Benchmark for CePd3As2 (C2/m)

Volume
- calculated, DFT-r2SCAN: 18.35 Å³/atom
- measured: 18.14 Å³/atom (diffraction)